| Compound | Space group | System | Functional | Remark | Calculated energy gap [eV] | measured |
|---|---|---|---|---|---|---|
| tetragonal perovskite TaSrNO2 | - | ε_biax = +4.5% in the (100) plane | PBE | - | 1.03 | unstrained TaSrNO2 (I4/mcm): optical gap 2.1 eV (powder, diffuse reflectance onset) |
| CdMnPI | P3m1, trigonal | with the lattice vectors of MnNiPI | PBEsol | - | 0.00 | - |
| Al4Ga4P7Sb | Pm, monoclinic | - | HSE06@PBE | - | 1.16 | - |
| Al2PbGeI2 | - | sheet | HSEsol | - | 0.00 | - |
| NbP | I41md | -3% uniaxial strain along [110], other dimensions held | HSE06 | doubtful: the step to a band edge, which was taken from another method's bands, may not hold here | 0.00 | unstrained NbP (I41md): band gap 0 eV (a metal, no gap) |
| V6Na3N11 | P4bm, tetragonal | - | PBE0 | - | 2.39 | - |
| MoWS3Te | P3m1, trigonal | - | GW (G0W0@PBE) | - | 0.71 | - |
| AlPtTa3Nb3 | R3, rhombohedral | ε_biax = +0.75% in the (0001) plane | PBEsol | - | 0.00 | - |
| ordered Sn0.25Ge0.75Se | Pm, monoclinic | +2% axial strain in the [100] direction | GW (G0W0@PBEsol) | - | 0.90 | - |
| MoSeTe | P-6m2, hexagonal | under biaxial strain of +2% in the (0001) plane, other dimensions fixed | HSE06@PBE | - | 0.85 | - |
| Zr2Ni | I4/mcm | at 4.5 GPa | r2SCAN | - | 0.00 | Zr2Ni (I4/mcm) at ambient pressure: band gap 0 eV (a metal, no gap) |
| Bi4AsTe4I | C2/m, monoclinic | ε_biax = +2% in the (100) plane | HSEsol | doubtful: the step to a band edge, which was taken from another method's bands, may not hold here | 0.00 | - |